Task: estimate the PET-OMat-S (machine-learned potential) result for CrTiN$_2$ in P$\bar{3}$m1 ((0001)-plane biaxial strain: -0.5%).
Answer: energy relative to the unstrained cell 0.610 meV/atom and mean in-plane stress, positive in tension -2.137 GPa

Q: What does DFT (PBE) give for Ga2InN3 in Immm (on the lattice of Sc2InN3) (remark: without LO-TO splitting)?
A: The top optical phonon is 467 cm-1.

Task: estimate the DFT (PBEsol) result for ZnMg$_3$O$_4$ in Cmmm (uniaxially strained by -0.8% along [010]).
Answer: computed band gap 3.30 eV

Task: estimate the PBE+D3(BJ) result for titanium disulfide in P$\bar{3}$m1 (in the unit cell of SnS$_2$).
Answer: lowest optical phonon at the zone centre (negative if imaginary) -71.86 cm⁻¹

Task: estimate the SCAN result for AlGa$_2$NAs$_2$ in P3m1.
Answer: density of states within about 0.2 eV of the Fermi level 0.093 states/eV per atom

Task: estimate the MACE-MPA-0 (machine-learned potential) result for ScBN$_2$ in Cm ((100)-plane biaxial strain: +0.8%).
Answer: volume 9.8 Å³/atom

Q: What does PET-MAD-S 1.6 (machine-learned potential) give for Nb$_2$Ta$_2$HfC$_5$ in R$\bar{3}$m?
A: The bulk modulus is 254 GPa.

Task: estimate the PBE+D3(BJ) result for KCsO in F$\bar{4}$3m.
Answer: lowest optical phonon at the zone centre (negative if imaginary) 129.1 cm⁻¹

Task: estimate the SevenNet-0 (machine-learned potential) result for cubic perovskite lead hafnate (Pmmm initial structure).
Answer: volume 14.4 Å³/atom
In the lab, PbHfO3 (Pbam) shows a volume of 14.12 Å³/atom (diffraction).

Q: What does SCAN give for AuLaSb$_2$ in P4/nmm (remark: doubtful: it includes the strain energy of another functional's geometry)?
A: The energy of formation is -0.88 eV/atom.

Task: estimate the DFT-LDA result for a nanosheet of bismuth sulfide (biaxial in-plane strain ε = +2%).
Answer: hole mass (harmonic mean over directions) 1.399 m_e, energy relative to the unstrained cell 4.400 meV/atom and mean in-plane stress, positive in tension 0.899 N/m

Task: estimate the DFT (PBEsol) result for K$_4$PBr in R$\bar{3}$m (in the unit cell of K$_4$PCl).
Answer: shear modulus (Hill average) 6.51 GPa, Young's modulus (Hill average) 16.88 GPa, elastic constant C11 27.30 GPa, elastic constant C12 11.10 GPa, elastic constant C13 9.47 GPa and elastic constant C33 15.34 GPa

Q: What does SevenNet-l3i5 (machine-learned potential) give for titanium orthosilicate in P2?
A: The lowest optical phonon at the zone centre (negative if imaginary) is 16.92 cm⁻¹.

Task: estimate the DFT (PBE) result for Ag$_2$Sb$_2$S$_3$Te$_3$ in Cm (remark: doubtful).
Answer: density of states within about 0.2 eV of the Fermi level 0.212 states/eV per atom

Q: What does PET-OMAD-S (machine-learned potential) give for Al$_2$GaN$_3$ in P$\bar{3}$m1?
A: The volume is 8.7 Å³/atom.

Q: What does EAM (force field) give for Ni$_3$Fe$_2$ in P$\bar{3}$m1 (remark: without LO-TO splitting)?
A: The top optical phonon is 414 cm-1.

Q: What does DFT (PBEsol) give for Ga$_2$BiLaO$_6$ in P$\bar{3}$m1?
A: The mean electron mass is 0.53 m_e.

Task: estimate the DFT (r2SCAN) result for Ni$_3$PdGeSi$_3$ in Pm.
Answer: volume 13.0 Å³/atom

Task: estimate the DFT (PBE) result for niobium nitride in Fm$\bar{3}$m.
Answer: density of states within about 0.2 eV of the Fermi level 0.442 states/eV per atom and mean Fermi velocity 8.683 10⁵ m/s

Q: What does MEAM (force field) give for face-centered cubic titanium?
A: The shear modulus (Hill average) is 41.97 GPa, the Young's modulus (Hill average) is 111.6 GPa, the energy relative to the P6/mmm structure is -49.85 meV/atom, the Poisson's ratio (Hill average) is 0.329, the longitudinal speed of sound in a polycrystal is 6.004 km/s and the transverse speed of sound in a polycrystal is 3.029 km/s.
Experiment gives Ti (P63/mmc) a shear modulus of 44 GPa, a Poisson's ratio of 0.32 (polycrystal, 295 K) and a transverse speed of sound of 3125 m/s (298 K). Experiment gives Ti (hcp, P63/mmc) a Young's modulus of 110 GPa. Experiment gives Ti (phase not stated) a longitudinal speed of sound of 6070 m/s (polycrystal, 293 K, isotropic, unbounded solid).

Task: estimate the DFT (PBEsol) result for Al$_6$CoRh$_5$ in Cmmm (remark: doubtful: it includes the strain energy of another functional's geometry).
Answer: energy of formation -1.00 eV/atom

Q: What does DFT (r2SCAN) give for Pd$_3$Zn$_2$ in Cmcm (in the unit cell of Ti$_2$Pd$_3$)?
A: The density of states within about 0.4 eV of the Fermi level is 0.379 states/eV per atom.

Task: estimate the TPSS result for In$_3$Ag$_3$Sb$_2$ in Pmm2 (remark: doubtful: it includes the strain energy of another functional's geometry).
Answer: energy of formation 0.10 eV/atom

Q: What does DFT-LDA give for lithium metathiogermanate in Cc (+2.25% [001]/[010] shear strain) (remark: doubtful)?
A: The hole mass (harmonic mean over directions) is 0.764 m_e.

Q: What does DFT (PBE) give for SiGe$_7$ in Pmm2 ((100)-plane biaxial strain: +2%)?
A: The volume is 24.2 Å³/atom.

Q: What does GFN1-xTB (tight binding) give for AlB5P6 in P-62m (at 6 GPa)?
A: The volume is 14.8 Å³/atom.

Task: estimate the r²SCAN0 result for zincblende hafnium carbide in F$\bar{4}$3m.
Answer: computed smallest direct gap 1.843 eV

Task: estimate the DFT (PBEsol) result for manganese sulfide in R$\bar{3}$m ((0001)-plane biaxial strain: +1.2%).
Answer: volume 16.2 Å³/atom
In experiments on unstrained MnS (F-43m), the volume is 21.95 Å³/atom (diffraction).

Task: estimate the DFT (PBEsol) result for AlVO4 in I41/a.
Answer: energy of formation -2.51 eV/atom

Task: estimate the LDA (VWN) result for carbon in Fd$\bar{3}$m (remark: doubtful: the result may have an error that comes from the set-up or the analysis).
Answer: mean electron mass 0.40 m_e
Experimentally, it has an electron mass of 0.386 m_e (diamond, single crystal, conductivity, time-resolved cyclotron resonance).

Q: What does MACE-MPA-0 (machine-learned potential) give for Zn$_2$HgSSe$_2$ in Imm2 (remark: without LO-TO splitting)?
A: The top optical phonon is 256 cm-1.

Q: What does optB88-vdW give for hexagonal indium gallium aluminum oxide (In2GaAlO6) in P-6m2?
A: The hole mass (harmonic mean over directions) is 1.803 m_e.